First-principles data

## InFe2S2 [I4/mmm]
AM05 results
density of states N(E) averaged over approximately EF ± 0.2 eV: 0.300 states/eV per atom

## Zn2CdSe3 [P3m1], using the CdZn2S3 cell parameters
rSCAN results
calculated bandgap energy: 1.76 eV

## Ni3Pt2Mn [Pmmm], P = 4 GPa
DFT (PBEsol) results
density of states N(E) averaged over approximately EF ± 0.2 eV: 1.570 states/eV per atom
electron spin polarization in an energy window around EF: 9.26 %
largest local spin magnetic moment μ_spin: 2.963 μB

## Pt3Nb [Pmmn]
MS-PBEl results
density of states N(E) averaged over approximately EF ± 0.2 eV: 0.606 states/eV per atom

## Ni15CoFe4 [P4/mmm], P = 6 GPa
hybrid DFT (HSE06) results
calculated bandgap energy: 0.00 eV

## Ag5Ni3 [Cmmm], AFM stacking of FM (100) layers
DFT (PBEsol) results
remark: doubtful
total magnetic moment per atom: 0.00 μB per atom

## Ca2KCsP2 [P4mm]
WC results
average electron effective mass: 0.28 mₑ

## Sc2AlSe [R3m], on the lattice of Sc2InSe
MS1 results
density of states N(E) averaged over approximately EF ± 0.2 eV: 0.647 states/eV per atom
average electron speed at the Fermi level: 3.100 10⁵ m/s

## Ag4Hg5Al [P4/mmm]
hybrid DFT (HSE06) results
calculated bandgap energy: 0.00 eV

## Sc2Ru3Co [R-3m], -1% uniaxial strain along [0001]
WC results
density of states N(E) averaged over approximately EF ± 0.2 eV: 0.913 states/eV per atom
electron spin polarization in an energy window around EF: -22.77 %
largest local spin magnetic moment μ_spin: 0.652 μB

## MgTe (magnesium telluride) [I-4m2], using the MnTe cell parameters
DFT (r2SCAN) results
calculated bandgap energy: 3.07 eV
observed: unstrained MgTe (F-43m): band gap 3.5 eV (quoted in the Experimental column of Table 1)

## HfNb3N2 [P4mm], on the lattice of HfW3N2
rSCAN results
density of states N(E) averaged over approximately EF ± 0.2 eV: 0.585 states/eV per atom